formula; symmetry; system; method; remark; result; observed
ordered AlP₀.₅Sb₀.₅; R3m, #160; on the lattice of Ga2PSb; DFT-r2SCAN; -; calculated bandgap 0.79 eV; -
GeO₆Si₂; C222, #21; at 6 GPa; DFT-PBEsol; -; average volume per atom 14.1 Å3/atom; -
EuS₃Zr; Pnma, #62; -; PBE+U; -; ΔEf -2.09 eV atom⁻¹; -
layered perovskite Sr2MoO4; I4/mmm; -; SCAN; -; mean density of states in a window of roughly ±0.2 eV centred on EF 0.330 states/eV per atom; -
O₆PbSnSrTi; R3m, #160; -1.5% uniaxial strain along [0001]; PET-MAD-S 1.6 (machine-learned potential); -; average volume per atom 12.7 Å3/atom; -
titanium diselenide; Pca2₁, #29; at 2 GPa; DFT-PBE; -; enthalpy with the P42/nmc phase taken as zero -159.9 meV atom⁻¹; -
CdZn3S4; P-43m; -; HSE06@PBE; -; calculated bandgap 2.93 eV; Cd0.25Zn0.75S (alloy, P63mc): band gap = 3.2 eV (film, optical absorption)
lead metaantimonate; R3, #146; -; DFT-PBE; without LO-TO splitting; highest phonon wavenumber at q = 0 (without LO–TO splitting) 609 cm-1; -
Cs₄F₁₂Ni₃Sr; R3̄m, #166; -; PBE+U; -; magnetic moment 0.30 Bohr magnetons per atom; -
CdHgSTe; R3m, #160; -; DFT (LDA); -; average volume per atom 28.8 Å3/atom; -
GeNiPdSi; Pmn2₁, #31; +3% biaxial strain in the (001) plane; DFT-PBE; -; "length of lattice vector a 3.581 Å; b lattice parameter 5.702 Å; lattice parameter c 5.833 Å; mass per unit volume 7.414 g/cm³; nearest-neighbor distance averaged over all atoms 2.407 Å; minimum distance from Pd to its nearest neighbors 2.364 Å"; -
K₂MoO₆Ti; P4/mmm, #123; -; SCAN; -; mean density of states in a window of roughly ±0.2 eV centred on EF 0.092 states/eV per atom; -